Relaxed structures from a DFT study of Fe on Pb's site in Pb2ZrTiO6 (R3m)

They can include metastable forms and reference structures, such as a clean host or a free molecule. Learned potentials proposed many of the starting structures, and made any amorphous part.

A periodic cell (FeO36Pb11Ti6Zr6, atomic moments summing to 3.9 μB), relaxed in r2SCAN with forces of up to 0.22 eV/Å left:
60
Lattice="5.7339 -6.621 -4.7477 -2.867 8.2762 -4.7477 5.7339 6.621 4.7477" pbc="T T T"
O 4.147 2.453 -7.709
Ti 2.861 1.691 -6.277
O 4.35 0.834 -5.361
O 5.807 -1.655 -5.306
O 2.936 3.279 -5.296
O 7.063 5.692 -5.273
O 1.363 5.809 -5.266
O 4.272 5.78 -5.331
Pb 5.676 3.334 -4.827
Fe -1.862 7.676 -4.355
Zr 5.673 0.023 -3.91
Zr 8.561 4.906 -3.892
Zr 2.899 5 -3.907
O 4.169 -0.883 -2.856
O 7.17 -0.92 -2.877
O 5.829 1.726 -2.855
O 4.389 4.034 -2.879
O 1.395 4.102 -2.878
O 8.595 6.716 -2.931
O 4.201 9.066 -2.922
O 7.12 4.035 -2.816
O 2.894 6.71 -2.836
O 1.474 9.019 -2.819
O 7.097 8.989 -2.651
Pb 5.962 -3.25 -2.529
Pb 2.682 1.766 -2.484
Pb 5.796 6.778 -2.464
Pb 8.405 1.663 -2.449
Pb 0.172 6.531 -2.428
Ti 2.954 -1.682 -1.614
Ti 8.672 -1.641 -1.484
Ti -0.046 3.278 -1.486
Ti 5.695 3.335 -1.495
Ti 2.893 8.293 -1.524
O 2.655 -0.003 -0.562
O 1.492 2.609 -0.575
O 4.395 7.516 -0.588
O 2.957 9.948 -0.578
O 8.472 -0.006 -0.539
O 4.316 2.434 -0.547
O 7.138 2.46 -0.539
O 10.035 2.53 -0.511
O 5.758 4.949 -0.544
O 7.274 7.333 -0.521
O 1.534 7.428 -0.498
O 4.197 12.543 -0.538
Pb 8.436 5.084 -0.165
Pb 5.882 0.086 -0.085
Pb 2.72 4.962 -0.086
Pb 5.72 9.956 -0.055
Zr 2.926 1.676 0.849
Zr 8.725 1.645 0.864
Zr 5.66 6.618 0.901
O 7.197 5.678 1.818
O 2.729 3.388 1.893
O 4.167 5.726 1.916
O 5.838 8.387 1.884
O 4.412 10.729 1.878
O 8.458 3.361 1.973
Pb 5.906 3.353 2.247

A periodic cell (FeO36Pb11Ti6Zr6, charge +2, atomic moments summing to 1.9 μB), relaxed in r2SCAN with forces of up to 0.12 eV/Å left:
60
Lattice="5.7339 -6.621 -4.7477 -2.867 8.2762 -4.7477 5.7339 6.621 4.7477" pbc="T T T"
O 1.927 2.501 -8.078
O 3.228 0.384 -7.906
O 4.345 2.59 -7.404
Ti 2.877 1.624 -6.162
O 4.24 0.755 -5.267
O 2.772 3.259 -5.259
O 7.057 5.71 -5.254
O 4.216 5.822 -5.317
O 5.755 -1.75 -5.166
O 1.277 5.839 -5.078
Pb 5.838 3.426 -4.823
Fe -2.224 8.656 -4.155
Zr 8.626 5.105 -3.986
Zr 2.803 4.889 -3.883
Zr 5.599 -0.011 -3.825
O 7.171 -0.87 -2.857
O 5.876 1.805 -2.883
O 4.518 4.176 -2.918
O -1.202 4.294 -2.896
O 3.004 6.705 -2.853
O 7.276 4.171 -2.772
O 1.577 9.074 -2.816
O 4.385 9.19 -2.73
Pb 5.966 -3.269 -2.583
Pb 8.414 1.718 -2.619
O 1.554 3.996 -2.559
Pb -0.004 6.564 -2.559
O 4.226 -0.675 -2.49
Pb 2.492 1.554 -2.479
Pb 5.537 6.515 -2.515
Ti 2.876 -1.813 -1.618
Ti 8.662 -1.639 -1.533
Ti -0.125 3.324 -1.512
Ti 5.664 3.282 -1.547
Ti 2.842 8.244 -1.49
O 4.215 2.467 -0.651
O 9.822 2.616 -0.745
O 7.167 7.414 -0.674
O 4.292 12.164 -0.74
O 8.412 -0.013 -0.551
O 5.751 4.951 -0.563
O 7.119 2.556 -0.469
O 1.488 7.372 -0.524
O 4.301 7.407 -0.544
O 2.871 9.863 -0.449
O 1.063 2.12 -0.259
Pb 8.33 4.813 -0.304
Pb 5.913 -0.239 -0.199
O 2.226 -0.093 -0.176
Pb 5.575 9.871 -0.168
Pb 2.668 5.133 -0.145
Zr 8.7 1.585 0.741
Zr 3.069 1.739 0.862
Zr 5.656 6.56 0.899
O 5.784 8.389 1.834
O 2.763 3.415 1.887
O 8.741 3.417 1.86
O 7.26 5.744 1.862
O 4.159 5.758 1.942
Pb 5.943 3.12 2.163

A periodic cell (FeO36Pb11Ti6Zr6, charge +4), relaxed in r2SCAN with forces of up to 0.19 eV/Å left:
60
Lattice="5.7339 -6.621 -4.7477 -2.867 8.2762 -4.7477 5.7339 6.621 4.7477" pbc="T T T"
Ti 2.756 1.588 -6.118
O 4.299 0.889 -5.381
O 2.882 3.333 -5.436
O 5.768 -1.608 -5.271
O 1.559 5.912 -5.293
O 4.464 5.912 -5.064
O 7.346 6.189 -5.095
Pb 3.051 -1.673 -4.824
Pb 5.804 3.253 -4.826
Pb -0.003 3.361 -4.755
Pb 2.781 8.126 -4.81
Fe 7.779 7.819 -4.406
Zr 2.894 4.911 -3.924
Zr 8.685 4.936 -3.866
Zr 5.818 0.026 -3.843
O 8.61 6.934 -3.024
O 7.412 8.965 -3.039
O 4.238 -0.869 -2.883
O 1.33 4.087 -2.866
O 5.625 1.766 -2.803
O 4.321 4.074 -2.759
O 7.081 4.145 -2.832
O 2.874 6.636 -2.756
O 1.434 8.944 -2.795
O 4.251 9.04 -2.762
O 3.06 -3.288 -2.741
O 7.25 -0.864 -2.673
Pb 5.525 -3.194 -2.584
Pb 3.064 1.699 -2.482
Pb 8.899 1.777 -2.451
Pb 5.421 6.531 -2.466
Pb 0.212 6.551 -2.452
Ti 8.528 -1.741 -1.605
Ti 5.851 3.374 -1.522
Ti 2.86 8.362 -1.484
Ti 2.85 -1.596 -1.442
Ti 0.09 3.291 -1.391
O 0.276 0.142 -0.569
O 2.984 0.037 -0.515
O 7.193 2.521 -0.484
O 10.025 2.654 -0.461
O 5.673 4.989 -0.541
O 4.229 7.427 -0.456
O 1.442 7.473 -0.483
O 2.745 9.985 -0.498
O 4.444 12.295 -0.493
O 9.031 -0.014 -0.377
O 4.367 2.534 -0.427
O 1.474 2.56 -0.377
O 7.173 7.472 -0.427
Pb 3.025 5.165 -0.246
Zr 3.044 1.773 0.767
Zr 8.517 1.724 0.881
Zr 5.761 6.615 0.975
O 4.238 5.607 1.868
O 7.242 5.582 1.926
O 5.63 8.379 1.97
O 4.342 10.712 1.977
O 2.928 3.234 2.231
Pb 5.833 3.519 2.248

A periodic cell (FeO36Pb11Ti6Zr6, charge +4, atomic moments summing to 1.9 μB), relaxed in r2SCAN with forces of up to 0.11 eV/Å left:
60
Lattice="5.7339 -6.621 -4.7477 -2.867 8.2762 -4.7477 5.7339 6.621 4.7477" pbc="T T T"
O 2.984 0.325 -7.752
Ti 2.784 1.561 -6.116
O 2.91 3.318 -5.46
O 5.778 -1.615 -5.282
O 4.31 0.88 -5.334
O 1.55 5.897 -5.289
O 4.456 5.918 -5.082
O 7.325 6.19 -5.063
Pb 3.046 -1.682 -4.824
Pb 0 3.337 -4.753
Pb 5.82 3.279 -4.819
Pb 2.781 8.102 -4.814
Fe 7.677 7.792 -4.352
Zr 5.81 0.028 -3.859
Zr 2.895 4.895 -3.94
Zr 8.709 4.966 -3.834
O 7.355 8.952 -3.016
O 4.249 -0.881 -2.882
O 1.356 4.07 -2.86
O 3.045 -3.281 -2.755
O 5.632 1.758 -2.791
O 4.349 4.075 -2.791
O 7.1 4.151 -2.82
O 2.89 6.623 -2.764
O 1.439 8.948 -2.791
O 4.246 9.044 -2.755
O 7.255 -0.886 -2.708
Pb 5.52 -3.207 -2.604
Pb 3.103 1.681 -2.501
Pb 0.22 6.53 -2.459
Pb 8.886 1.74 -2.448
Pb 5.395 6.554 -2.448
Ti 8.514 -1.742 -1.626
Ti 5.848 3.395 -1.53
Ti 2.849 8.388 -1.478
Ti 2.854 -1.592 -1.44
Ti 0.086 3.275 -1.396
O 3.034 0.037 -0.526
O 8.996 0.046 -0.451
O 0.223 0.163 -0.527
O 7.165 2.54 -0.466
O 10.01 2.672 -0.465
O 5.662 5.007 -0.547
O 4.235 7.428 -0.456
O 1.459 7.468 -0.477
O 2.757 9.997 -0.488
O 4.431 12.3 -0.506
O 4.336 2.564 -0.445
O 7.188 7.466 -0.424
O 1.435 2.535 -0.345
Pb 3.02 5.176 -0.249
Zr 3.042 1.767 0.756
Zr 8.49 1.728 0.87
Zr 5.773 6.62 0.988
O 4.245 5.599 1.87
O 7.253 5.591 1.926
O 5.623 8.396 1.949
O 4.37 10.732 1.977
O 2.933 3.23 2.23
Pb 5.845 3.515 2.257

A periodic cell (FeO36Pb11Ti6Zr6, charge -2), relaxed in r2SCAN with forces of up to 0.14 eV/Å left:
60
Lattice="5.7339 -6.621 -4.7477 -2.867 8.2762 -4.7477 5.7339 6.621 4.7477" pbc="T T T"
O 4.233 2.463 -7.414
Ti 2.916 1.72 -6.309
O 5.85 -1.679 -5.265
O 7.144 5.565 -5.299
O 1.474 5.667 -5.331
O 4.393 5.699 -5.253
O 4.203 0.678 -5.217
O 2.808 3.165 -5.088
Pb 0.213 3.539 -5.142
O 4.577 -4.268 -5.041
Pb 2.879 -1.375 -4.986
Pb 5.864 3.474 -4.885
Zr 5.767 0.053 -3.911
Zr 2.938 5.01 -3.915
Zr 8.675 5.056 -3.932
O 1.274 4.174 -2.893
O 4.226 9.012 -2.865
O 1.513 9.149 -2.874
O 4.349 -1.006 -2.833
O 7.313 -0.85 -2.792
O 5.59 1.722 -2.818
Pb 8.44 1.826 -2.84
O 6.978 4.18 -2.847
O 2.715 6.718 -2.847
O 4.232 4.032 -2.683
O 8.483 6.637 -2.739
Pb 5.539 -3.102 -2.601
O 0.152 1.601 -2.616
Pb 2.997 1.857 -2.572
Pb 6.024 6.798 -2.593
Pb 0.213 6.513 -2.47
O 7.086 9.015 -2.539
Ti 2.777 -1.621 -1.579
Ti -0.041 3.225 -1.584
Ti 8.649 -1.61 -1.518
Fe 10.221 0.753 -1.48
Ti 5.755 3.353 -1.47
Ti 2.963 8.284 -1.546
O 7.225 2.42 -0.597
O 1.647 2.65 -0.584
O 1.393 7.457 -0.606
O 2.845 9.897 -0.557
O 3.008 -0.073 -0.501
O 4.418 2.365 -0.478
O 7.189 7.26 -0.48
O 5.71 4.853 -0.38
O 4.26 7.459 -0.447
O 4.432 12.337 -0.449
O 8.854 -0.16 -0.322
Pb 2.704 4.788 -0.182
Pb 5.567 0.171 -0.12
Zr 2.722 1.57 0.822
Zr 8.649 1.654 0.783
Zr 5.72 6.613 0.853
O 3.012 3.4 1.817
O 7.341 5.681 1.887
O 8.713 3.275 2.011
O 4.235 10.583 2.044
Pb 5.474 3.206 2.152
O 4.406 5.722 2.17

A periodic cell (FeO36Pb11Ti6Zr6, charge -2, atomic moments summing to 2.1 μB), relaxed in r2SCAN with forces of up to 0.15 eV/Å left:
60
Lattice="5.7339 -6.621 -4.7477 -2.867 8.2762 -4.7477 5.7339 6.621 4.7477" pbc="T T T"
O 4.22 2.471 -7.426
Ti 2.918 1.71 -6.305
O 5.87 -1.645 -5.277
O 4.386 5.64 -5.273
O 7.134 5.584 -5.3
O 1.478 5.679 -5.328
O 4.202 0.7 -5.209
O 2.774 3.163 -5.085
Pb 0.19 3.517 -5.106
O 4.526 -4.219 -5.049
Pb 2.882 -1.397 -5.003
Pb 5.83 3.485 -4.923
Zr 5.763 0.023 -3.912
Zr 2.931 5.003 -3.909
Zr 8.686 5.077 -3.942
O 7.043 4.065 -2.887
O 1.265 4.202 -2.896
O 1.513 9.148 -2.854
O 4.333 -1.013 -2.84
O 7.295 -0.879 -2.802
O 5.716 1.709 -2.823
Pb 8.393 1.968 -2.849
O 2.73 6.709 -2.827
O 4.21 9.043 -2.83
O 4.247 4.008 -2.705
O 8.469 6.636 -2.724
Pb 5.539 -3.114 -2.591
Pb 2.971 1.827 -2.57
Pb 6.004 6.826 -2.593
O 7.069 9.002 -2.555
Pb 0.235 6.543 -2.461
Ti 2.787 -1.62 -1.582
Ti -0.005 3.259 -1.591
Ti 8.617 -1.637 -1.531
Ti 5.75 3.33 -1.494
Ti 2.962 8.285 -1.528
O 7.258 2.43 -0.591
O 1.656 2.635 -0.604
O 1.415 7.479 -0.55
O 3.019 -0.057 -0.509
O 4.44 2.353 -0.478
O 7.195 7.272 -0.496
O 4.272 7.446 -0.461
O 2.829 9.871 -0.466
O 5.751 4.854 -0.422
O 4.43 12.353 -0.444
O 8.73 -0.148 -0.336
Pb 5.6 0.168 -0.117
Pb 2.723 4.823 -0.145
Zr 2.723 1.56 0.818
Zr 8.631 1.668 0.814
Zr 5.74 6.598 0.812
O 3.003 3.383 1.82
O 7.327 5.706 1.899
O 8.679 3.284 2.033
O 5.834 8.261 2.029
O 4.198 10.596 2.043
Pb 5.468 3.226 2.138
O 4.367 5.712 2.099
Fe 4.684 7.245 3.437

A periodic cell (FeO36Pb11Ti6Zr6, charge -1, atomic moments summing to 1 μB), relaxed in r2SCAN with forces of up to 0.16 eV/Å left:
60
Lattice="5.7339 -6.621 -4.7477 -2.867 8.2762 -4.7477 5.7339 6.621 4.7477" pbc="T T T"
O 4.086 2.453 -7.7
Ti 2.881 1.703 -6.307
O 4.357 0.826 -5.365
O 5.795 -1.703 -5.254
O 2.927 3.293 -5.301
O 7.041 5.68 -5.28
O 4.25 5.799 -5.338
O 1.349 5.792 -5.244
Pb 5.747 3.35 -4.812
Fe -1.588 7.533 -4.218
Zr 5.657 0.019 -3.905
Zr 2.901 4.998 -3.911
Zr 8.595 4.983 -3.911
O 4.183 -0.903 -2.862
O 7.168 -0.913 -2.865
O 4.405 4.045 -2.887
O 7.146 4.047 -2.852
O 1.433 4.055 -2.873
O 8.63 6.773 -2.943
O 4.153 9.106 -2.946
O 5.816 1.725 -2.843
O 2.919 6.716 -2.839
O 1.424 9.008 -2.796
O 7.038 8.993 -2.615
Pb 5.903 -3.187 -2.527
Pb 8.369 1.704 -2.491
Pb 2.654 1.795 -2.518
Pb 0.217 6.536 -2.482
Pb 5.805 6.787 -2.439
Ti 2.873 -1.666 -1.544
Ti 8.663 -1.632 -1.498
Ti -0.057 3.283 -1.487
Ti 5.676 3.328 -1.491
Ti 2.883 8.298 -1.508
O 2.705 0.005 -0.559
O 7.135 2.464 -0.561
O 1.486 2.579 -0.596
O 4.42 7.543 -0.603
O 2.954 9.962 -0.587
O 4.185 12.504 -0.593
O 8.457 -0.017 -0.539
O 4.307 2.473 -0.522
O 10.023 2.514 -0.536
O 5.734 4.946 -0.541
O 7.279 7.308 -0.523
O 1.569 7.471 -0.442
Pb 5.878 0.08 -0.084
Pb 2.705 4.918 -0.06
Pb 8.474 5.083 -0.1
Pb 5.753 9.941 -0.072
Zr 2.846 1.621 0.845
Zr 8.716 1.644 0.858
Zr 5.67 6.614 0.897
O 7.205 5.697 1.831
O 2.707 3.38 1.875
O 8.457 3.36 1.93
O 4.167 5.718 1.902
O 5.818 8.384 1.868
O 4.429 10.762 1.873
Pb 5.885 3.298 2.2

A periodic cell (FeO36Pb11Ti6Zr6, charge -1, atomic moments summing to 3 μB), relaxed in r2SCAN with forces of up to 0.26 eV/Å left:
60
Lattice="5.7339 -6.621 -4.7477 -2.867 8.2762 -4.7477 5.7339 6.621 4.7477" pbc="T T T"
O 4.12 2.481 -7.648
Ti 2.893 1.687 -6.294
O 5.791 -1.674 -5.295
O 4.346 0.853 -5.345
O 2.861 3.284 -5.27
O 7.051 5.708 -5.257
O 1.357 5.804 -5.256
O 4.259 5.78 -5.339
Pb 0.058 3.345 -4.823
Pb 5.767 3.36 -4.819
Fe -1.723 7.607 -4.368
Zr 5.654 0.011 -3.899
Zr 2.924 4.991 -3.914
Zr 8.593 4.965 -3.902
O 4.175 -0.905 -2.891
O 7.161 -0.918 -2.872
O 7.131 4.023 -2.858
O 1.396 4.121 -2.873
O 4.401 4.05 -2.873
O 2.879 6.732 -2.862
O 8.568 6.717 -2.878
O 4.143 9.139 -2.924
O 5.817 1.726 -2.845
O 1.431 9.01 -2.823
O 7.065 8.987 -2.645
Pb 5.909 -3.213 -2.508
Pb 2.674 1.741 -2.494
Pb 8.375 1.705 -2.479
Pb 0.237 6.541 -2.435
Pb 5.88 6.756 -2.443
Ti 2.883 -1.659 -1.553
Ti 8.672 -1.636 -1.499
Ti -0.056 3.285 -1.5
Ti 5.68 3.335 -1.488
Ti 2.904 8.286 -1.505
O 2.767 0.057 -0.596
O 7.138 2.47 -0.555
O 1.484 2.6 -0.587
O 4.391 7.524 -0.591
O 2.87 9.931 -0.577
O 4.226 12.427 -0.567
O 8.441 -0.015 -0.532
O 4.321 2.505 -0.506
O 10.029 2.511 -0.538
O 5.774 4.962 -0.54
O 7.253 7.344 -0.504
O 1.532 7.427 -0.492
Pb 5.846 0.055 -0.085
Pb 2.726 4.92 -0.058
Pb 8.48 5.038 -0.096
Zr 2.861 1.645 0.845
Zr 8.725 1.634 0.845
Zr 5.67 6.614 0.901
O 2.72 3.404 1.881
O 8.457 3.376 1.88
O 4.151 5.746 1.909
O 7.198 5.715 1.862
O 5.862 8.397 1.866
O 4.412 10.717 1.867
Pb 5.924 3.226 2.204

A periodic cell (FeO36Pb11Ti6Zr6, charge +1, atomic moments summing to 2.9 μB), relaxed in r2SCAN with forces of up to 0.12 eV/Å left:
60
Lattice="5.7339 -6.621 -4.7477 -2.867 8.2762 -4.7477 5.7339 6.621 4.7477" pbc="T T T"
O 4.139 2.363 -7.807
Ti 2.843 1.689 -6.272
O 4.357 0.833 -5.376
O 5.817 -1.648 -5.305
O 2.982 3.285 -5.328
O 7.042 5.666 -5.273
O 1.342 5.818 -5.251
O 4.249 5.822 -5.327
Pb 5.661 3.327 -4.84
Fe -1.732 7.602 -4.264
Zr 5.665 0.043 -3.903
Zr 8.551 4.884 -3.905
Zr 2.893 5.003 -3.922
O 8.652 6.772 -3.025
O 7.166 -0.925 -2.881
O 5.841 1.737 -2.851
O 4.391 4.037 -2.889
O 1.419 4.073 -2.881
O 4.203 9.03 -2.93
O 4.178 -0.886 -2.826
O 7.133 4.071 -2.783
O 2.894 6.688 -2.805
O 1.476 9.041 -2.806
Pb 5.956 -3.168 -2.557
O 7.095 8.988 -2.637
Pb 2.652 1.832 -2.516
Pb 5.72 6.772 -2.465
Pb 8.408 1.655 -2.442
Pb 0.253 6.499 -2.424
Ti 2.952 -1.706 -1.642
Ti 8.674 -1.641 -1.477
Ti -0.05 3.277 -1.477
Ti 5.699 3.335 -1.501
Ti 2.893 8.306 -1.533
O 4.318 2.42 -0.551
O 1.498 2.62 -0.577
O 4.401 7.525 -0.58
O 3.002 9.977 -0.594
O 2.562 -0.032 -0.506
O 8.481 0.002 -0.542
O 7.138 2.473 -0.523
O 10.035 2.543 -0.49
O 5.737 4.943 -0.535
O 7.294 7.307 -0.54
O 1.538 7.44 -0.495
O 4.158 12.652 -0.487
Pb 8.408 5.073 -0.187
Pb 5.902 0.082 -0.106
Pb 2.712 4.989 -0.088
Pb 5.713 9.933 -0.052
Zr 2.938 1.692 0.829
Zr 8.73 1.632 0.875
Zr 5.664 6.611 0.913
O 7.204 5.652 1.805
O 2.712 3.356 1.921
O 4.175 5.702 1.918
O 5.827 8.38 1.89
O 4.408 10.738 1.881
O 8.432 3.328 2.042
Pb 5.859 3.365 2.205

A periodic cell (FeO36Pb11Ti6Zr6, charge +1, atomic moments summing to 4.8 μB), relaxed in r2SCAN with forces of up to 0.28 eV/Å left:
60
Lattice="5.7339 -6.621 -4.7477 -2.867 8.2762 -4.7477 5.7339 6.621 4.7477" pbc="T T T"
O 4.158 2.398 -7.76
Ti 2.855 1.685 -6.264
O 4.35 0.845 -5.359
O 5.83 -1.635 -5.335
O 2.955 3.287 -5.319
O 7.076 5.722 -5.258
O 1.349 5.806 -5.257
O 4.26 5.815 -5.32
Pb 5.667 3.321 -4.832
Fe -1.901 7.704 -4.379
Zr 5.664 0.029 -3.908
Zr 8.557 4.879 -3.89
Zr 2.901 4.994 -3.916
O 8.662 6.733 -2.964
O 7.168 -0.926 -2.886
O 5.841 1.729 -2.856
O 4.387 4.028 -2.88
O 1.4 4.09 -2.882
O 4.224 9.003 -2.918
O 4.169 -0.89 -2.842
O 7.124 4.046 -2.796
O 2.852 6.689 -2.822
O 1.49 9.035 -2.817
O 7.128 8.963 -2.695
Pb 5.966 -3.22 -2.539
Pb 2.684 1.802 -2.498
Pb 5.749 6.778 -2.471
Pb 8.407 1.666 -2.445
Pb 0.237 6.526 -2.392
Ti 2.961 -1.704 -1.632
Ti 8.674 -1.636 -1.477
Ti -0.046 3.273 -1.488
Ti 5.697 3.335 -1.495
Ti 2.898 8.311 -1.532
O 4.311 2.426 -0.557
O 1.484 2.595 -0.567
O 4.382 7.503 -0.582
O 2.974 9.958 -0.585
O 2.603 -0.026 -0.515
O 8.479 0.009 -0.549
O 7.139 2.466 -0.522
O 10.042 2.54 -0.492
O 5.762 4.943 -0.533
O 7.275 7.328 -0.532
O 1.517 7.426 -0.518
O 4.171 12.607 -0.504
Pb 8.408 5.075 -0.188
Pb 5.895 0.073 -0.1
Pb 2.722 4.992 -0.095
Pb 5.726 9.954 -0.046
Zr 2.953 1.699 0.848
Zr 8.725 1.644 0.867
Zr 5.657 6.621 0.899
O 7.185 5.662 1.831
O 2.724 3.375 1.924
O 4.179 5.713 1.924
O 5.842 8.376 1.899
O 4.408 10.711 1.874
O 8.434 3.337 2.02
Pb 5.876 3.387 2.226

A periodic cell (FeO36Pb11Ti6Zr6, charge +3, atomic moments summing to 2.8 μB), relaxed in r2SCAN with forces of up to 0.11 eV/Å left:
60
Lattice="5.7339 -6.621 -4.7477 -2.867 8.2762 -4.7477 5.7339 6.621 4.7477" pbc="T T T"
Ti 2.758 1.581 -6.132
O 4.322 0.911 -5.376
O 2.927 3.334 -5.438
O 5.755 -1.597 -5.29
O 1.565 5.911 -5.3
O 7.336 6.098 -5.152
O 4.444 5.901 -5.108
Pb 3.044 -1.687 -4.83
Pb 5.789 3.288 -4.805
Pb 2.79 8.11 -4.818
Fe 7.623 7.741 -4.312
Zr 5.816 0.022 -3.859
Zr 2.883 4.904 -3.933
Zr 8.683 4.961 -3.845
O 8.634 6.884 -2.956
O 7.399 9.027 -2.985
O 4.236 -0.84 -2.893
O 1.344 4.096 -2.862
O 3.07 -3.257 -2.761
O 5.625 1.762 -2.805
O 4.364 4.096 -2.8
O 7.107 4.114 -2.822
O 2.911 6.644 -2.787
O 1.443 8.959 -2.8
O 4.258 9.048 -2.752
O 7.264 -0.874 -2.717
Pb 5.532 -3.253 -2.592
Pb 3.117 1.66 -2.509
Pb 8.888 1.737 -2.419
Pb 0.171 6.537 -2.45
Pb 5.388 6.552 -2.43
Ti 8.528 -1.75 -1.605
Ti 5.865 3.387 -1.512
Ti 2.845 8.388 -1.492
Ti 2.849 -1.597 -1.446
Ti 0.095 3.275 -1.398
O 3.041 0.046 -0.539
O 0.21 0.091 -0.474
O 7.192 2.529 -0.476
O 4.354 2.557 -0.453
O 10.016 2.675 -0.47
O 5.697 5.006 -0.55
O 4.252 7.416 -0.477
O 1.468 7.45 -0.493
O 2.78 9.972 -0.488
O 4.462 12.286 -0.489
O 8.952 0.016 -0.422
O 1.478 2.603 -0.372
O 7.192 7.487 -0.401
Pb 2.997 5.187 -0.22
Pb 5.707 9.972 -0.001
Zr 3.036 1.771 0.733
Zr 8.525 1.716 0.897
Zr 5.777 6.625 0.999
O 4.236 5.618 1.846
O 7.255 5.588 1.926
O 5.637 8.4 1.958
O 4.367 10.731 1.961
O 2.927 3.237 2.2
Pb 5.791 3.549 2.304

A periodic cell (FeO36Pb11Ti6Zr6, atomic moments summing to 3.9 μB), relaxed in r2SCAN with forces of up to 0.22 eV/Å left:
60
Lattice="5.7339 -6.621 -4.7477 -2.867 8.2762 -4.7477 5.7339 6.621 4.7477" pbc="T T T"
O 4.315 2.364 -7.621
Ti 2.826 1.624 -6.24
O 4.316 0.834 -5.36
O 5.568 -1.664 -5.281
O 2.958 3.33 -5.325
O 4.351 5.792 -5.29
O 7.195 5.797 -5.333
O 1.48 5.853 -5.304
Pb 2.98 -1.622 -4.837
Pb 5.535 3.332 -4.849
Pb 2.99 8.156 -4.773
Zr 5.845 -0.029 -3.991
Zr 2.778 4.882 -3.852
Zr 8.515 4.991 -3.886
O 3.037 -3.184 -2.859
O 7.253 -0.913 -2.86
O 4.167 -0.7 -2.895
O 5.552 1.724 -2.889
O 4.432 4.205 -2.897
O 2.991 6.674 -2.866
O 8.64 6.722 -2.857
O 1.559 9.013 -2.91
O 7.341 9.136 -2.882
O 7.087 4.011 -2.831
O 1.27 4.114 -2.801
O 4.3 9.018 -2.803
Pb 5.682 -3.354 -2.454
Pb 8.753 1.801 -2.485
Pb 5.498 6.588 -2.493
Pb -0.134 6.74 -2.538
Fe 3.893 1.053 -1.993
Ti 2.815 -1.719 -1.512
Ti 8.583 -1.625 -1.513
Ti 0.068 3.295 -1.486
Ti 5.78 3.353 -1.516
Ti 2.848 8.329 -1.526
O 2.854 0.022 -0.629
O 4.238 2.478 -0.65
O 9.968 2.488 -0.583
O 1.445 7.431 -0.592
O 8.611 -0.019 -0.518
O 7.105 2.489 -0.501
O 5.631 4.947 -0.536
O 4.287 7.431 -0.53
O 7.198 7.45 -0.516
O 2.907 9.914 -0.549
O 4.372 12.367 -0.492
O 1.273 2.506 -0.364
Pb 0.004 0.1 -0.059
Pb 3.013 5.008 -0.08
Pb 5.573 9.928 -0.042
Zr 2.876 1.679 0.824
Zr 8.603 1.672 0.863
Zr 5.821 6.654 0.893
O 2.989 3.385 1.879
O 7.179 5.58 1.911
O 4.255 5.719 1.864
O 5.62 8.368 1.927
O 4.278 10.644 1.853
Pb 5.595 3.437 2.234

A periodic cell (FeO36Pb11Ti6Zr6, charge +2, atomic moments summing to 3.8 μB), relaxed in r2SCAN with forces of up to 0.13 eV/Å left:
60
Lattice="5.7339 -6.621 -4.7477 -2.867 8.2762 -4.7477 5.7339 6.621 4.7477" pbc="T T T"
O 4.142 2.382 -7.647
Ti 2.898 1.65 -6.27
O 2.646 3.391 -5.405
O 5.769 -1.611 -5.345
O 7.217 5.929 -5.255
Pb 3.194 -1.674 -5.196
O 4.176 0.82 -5.228
O 1.496 6.087 -5.166
Pb 5.966 3.273 -5.075
O -1.313 5.928 -5.104
O 4.391 5.85 -5.059
O 4.523 -4.035 -5.024
Zr 8.69 4.98 -3.972
Zr 5.7 -0.001 -3.889
Zr 2.835 4.93 -3.945
O 4.274 -1.18 -2.977
O 6.875 4.007 -2.977
O 1.084 4.182 -3.043
O 1.393 8.888 -2.908
O 7.156 8.904 -2.921
O 4.218 8.971 -2.811
Pb 5.572 -3.288 -2.691
O 7.183 -0.87 -2.742
Pb 8.852 1.579 -2.722
O 8.436 6.573 -2.696
O 3.852 3.676 -2.567
O 2.743 6.528 -2.581
Pb 0.187 6.558 -2.585
Pb 5.945 6.702 -2.614
O 5.173 1.564 -2.49
Fe 3.474 2.037 -1.806
Ti 2.87 -1.738 -1.674
Ti 0.088 3.293 -1.642
Ti 2.93 8.254 -1.552
Ti 8.507 -1.646 -1.502
Ti 5.895 3.406 -1.48
O 3.181 0.434 -0.935
O 1.827 2.593 -0.89
O 5.688 5.06 -0.652
O 8.728 0.071 -0.623
O 2.674 9.991 -0.619
O 7.255 2.641 -0.53
O 7.048 7.595 -0.532
O 4.15 7.517 -0.358
O 1.325 7.636 -0.363
Pb 5.887 9.854 -0.365
Pb 5.585 -0.067 -0.223
O 4.441 2.676 -0.211
Pb 3.035 5.086 -0.236
Zr 8.572 1.629 0.804
Zr 2.805 1.653 0.931
Zr 5.876 6.619 0.872
O 4.272 5.657 1.828
O 7.227 5.589 1.945
O 2.884 3.288 2.104
O 5.575 8.281 2.05
O 4.146 10.595 2.087
O 8.714 3.188 2.224
Pb 5.525 3.448 2.156
Pb 5.544 6.565 4.542
